* hexagonal EuCo2Al9 intermetallic (space group No. 191), P = 5 GPa: PBE volume per atom 16.5 Å^3/atom [observed: EuCo2Al9 (P6/mmm) at ambient pressure: volume 17.40 Å³/atom (293 K, diffraction)]
* rutile VO2 (space group P42/mnm), -2.4% biaxial strain in the (001) plane: rev-vdW-DF2 magnetic moment per atom 0.33 μB per atom
* tetragonal ordered Sn0.5Ge0.5O2 (space group No. 113): PBE volumetric mass density 6.349 g cm⁻³, mean nearest-neighbor separation 1.945 angstrom
* hexagonal CaTiCo10 intermetallic (space group No. 191), under biaxial strain of -1.5% in the (0001) plane: PBE (remark: doubtful) electronic DOS in a window of about ±0.4 eV centered on the Fermi energy 1.359 states/eV per atom, electron spin polarization in an energy window around E_F -65.86 %, highest spin magnetic moment among all atomic sites 1.582 μB, strain energy per atom 5.022 meV per atom, mean in-plane stress σ_∥ (positive = tensile) -4.335 GPa